According to HSE06+D3, tetragonal strontium carbide in I4/mmm has a calculated smallest direct gap of 3.73 eV.

At the MS2 level, InTe in Fm-3m shows a unit-cell parameter a of 6.157 Å. Experimentally, InTe (Fm-3m) has a = 6.154 Å.

According to RPBE, BaTm2CuO5 in Pnma has a unit-cell parameter a of 12.217 Å, a b-axis lattice constant of 5.694 Å and a unit-cell parameter c of 7.251 Å. Experiment gives it a = 12.101, b = 5.628, c = 7.079 Å (diffraction, on the paper's own axes).

At the optB86b-vdW level, Er3Al5O12 in Ia-3d shows a unit-cell parameter a of 11.981 Å. Experimentally, Er3Al5O12 (Ia-3d) has a = 11.971 Å (102 K, diffraction).

At the DFT-r2SCAN level, K3Nb2AsSe11 in Cc shows an enthalpy of formation of -0.86 eV/atom.

At the MS2 level, red bronze KMo3O9 in C2/m shows a volume per atom of 14.0 Å³/atom. Measurements on it find a volume of 13.59 Å³/atom (diffraction).

At the vdW-DF-cx level, Li2ZnSnSe4 in Pc shows a unit-cell parameter a of 6.727 Å, a b-axis lattice constant of 7.054 Å, a unit-cell parameter c of 10.720 Å and a ∠(a, c) of 128.84 deg. Experimentally, it has a = 6.685, b = 7.03 Å (single crystal, 296 K, single-crystal X-ray diffraction, on the paper's own axes).

According to DFT-PBEsol, CoF2 in P42/mnm has a Co spin magnetic moment ms of 2.50 Bohr magnetons. When it is measured, the ordered moment is 2.57 μB (rutile, powder, for Co, neutron diffraction).

At the r2SCAN0 level, ScRh3 in Pm-3m shows a volume per atom of 14.5 Å³/atom. In experiments on it, the volume is 14.93 Å³/atom (diffraction).

According to r2SCAN+D3, Co2Al5 in P63/mmc has a unit-cell parameter a of 7.572 Å and a unit-cell parameter c of 7.482 Å. Measurements on it find a = 7.672, c = 7.605 Å.

At the optB86b-vdW level, alpha-bismuth triborate in C2 shows a unit-cell parameter a of 7.250 Å, a b-axis lattice constant of 4.857 Å, a unit-cell parameter c of 6.529 Å and a ∠(a, c) of 104.72 deg. Experimentally, it has a = 7.12, b = 4.995, c = 6.508 Å (four-circle X-ray diffraction, on the paper's own axes).

According to HSE06+D3, rock-salt VN in Fm-3m has a calculated electronic band gap of 1.24 eV. Measurements on it find a band gap of 0 eV (NaCl type, a metal, no gap).